Within r2SCAN, Ni5In3 (space group Cmmm) (+0.8% biaxial strain parallel to (010)) is found to have a unit cell dimension a of 7.035 Å, a lattice constant b of 7.926 Å, a unit-cell parameter c of 4.018 Å, a mass density of 9.457 g cm⁻³, an avg. NN distance rNN of 2.600 Å and a shortest Ni–neighbor distance in the first coordination shell of 2.568 Å.
PbSi3CGe3 (space group P3m1) was studied in PET-OMAD-S (machine-learned potential), where its average volume per atom equals 20.5 A^3/atom.
Within GLLB-SC, tetragonal perovskite SrHfO3 (uniaxially strained by -1.5% along [110]) is found to have a calculated lowest direct bandgap of 7.231 eV. When SrHfO3 (Pnma) is measured, the band gap is 6.1 eV (film, spectroscopic ellipsometry).
Pb2MgSnSe2S2 (space group Pm) (lattice parameters set to Pb2CdSnSe2S2 values) was studied in N12-SX, where its calculated bandgap energy equals 0.21 eV.
CH6F6N3P (space group R-3m) was studied in HSE06+D3, where its calculated bandgap energy equals 7.16 eV.
V2CO (space group P63/mmc) (sheared by +1.2% between the [0001] and [1-100] axes) was studied in WC, where its near-Fermi-level density of states (DOS, window half-width ≈ 0.2 eV) equals 0.607 states/eV per atom.
Within PBEsol, NaCN (space group R3m) is found to have a ΔHf of -0.05 eV atom⁻¹. When NaCN (III) is measured, the formation enthalpy is -21.46 kcal/mol.
AgZnGaS3 (space group Cm) (+2% biaxial strain parallel to (001)) was studied in mBJ (remark: doubtful), where its reciprocal of the direction-averaged inverse hole effective mass equals 1.633 mₑ.
PtSiGe (space group I-4) was studied in TM, where its near-Fermi-level density of states (DOS, window half-width ≈ 0.4 eV) equals 0.340 states/eV per atom.
Within r2SCAN-L, V4GaC2As (space group P-6m2) is found to have a near-Fermi-level density of states (DOS, window half-width ≈ 0.2 eV) of 0.573 states/eV per atom.
GdCo2Ge2 (space group I4/mmm) (sheared by +1.5% between the [001] and [100] axes) was studied in PBEsol, where its magnetic moment per atom equals 0.00 μB per atom.
Within SevenNet-0 (machine-learned potential), Fe5Ge2 (space group Ibam) is found to have an average volume per atom of 12.6 A^3/atom.
Within PET-OMat-S (machine-learned potential), Sr3SnTe4 (space group Pmm2) (uniaxially strained by +2% along [001]) is found to have a strain energy per atom of 1.664 meV/atom and an applied uniaxial stress (σ > 0 for tension) of 0.733 GPa.
SrCuO2 (space group Cmmm) was studied in r2SCAN, where its average volume per atom equals 14.1 A^3/atom.
Within MACE-MPA-0 (machine-learned potential), NaPuCO5 (space group P63/mmc) is found to have a lowest zone-center optical phonon frequency (negative if imaginary) of -83.36 cm^-1.
Within PET-OMat-S+D3(BJ) (machine-learned potential), Ba2Ag4Sn2SeS5Te2 (space group P1) is found to have a ΔHf of -0.73 eV atom⁻¹.
Within r2SCAN+rVV10+SOC, SrPdSn3 (space group I4mm) is found to have a calculated bandgap energy of 0.00 eV.
Ti5Co6Ni (space group Immm) (at 3 GPa) was studied in r2SCAN, where its average volume per atom equals 12.1 A^3/atom.
C18H14O2S2 (space group P-1) (at p = 4 GPa) was studied in r2SCAN+D3(BJ), where its lowest zone-center optical phonon frequency (negative if imaginary) equals 74.13 cm^-1.
V3Fe4 (space group I4/mmm) was studied in mBEEF (remark: doubtful), where its magnetic moment per atom equals 0.88 μB per atom.
RbTiPO5 (space group Pna21) (at p = 10 GPa) was studied in PBEsol (remark: without LO-TO splitting), where its highest-frequency Γ mode without LO–TO splitting equals 1151 cm^-1.
Ti3VS3Se5 (space group P3m1) (uniaxially strained by +3% along [1-100]) was studied in rev-vdW-DF2, where its near-Fermi-level density of states (DOS, window half-width ≈ 0.4 eV) equals 0.520 states/eV per atom, its spin polarization near EF equals -9.21 %, its largest on-site spin moment equals 0.718 μB, its strain energy per atom equals 6.413 meV/atom and its applied uniaxial stress (σ > 0 for tension) equals 3.423 GPa.
Within r2SCAN, YAuZn2Ge (space group I4mm) is found to have an elastic stiffness coefficient c33 of 169.2 GPa, an elastic stiffness coefficient c44 of 45.11 GPa, a Poisson's ratio (Hill) of 0.296, a longitudinal wave velocity of the polycrystalline aggregate of 4.305 km s⁻¹, an aggregate shear-wave velocity VS of 2.319 km s⁻¹ and a Debye temperature from elastic constants of 290.4 K.
AgTlSiSe4 (space group I-4) was studied in r2SCAN, where its effective mass of electrons equals 0.17 mₑ.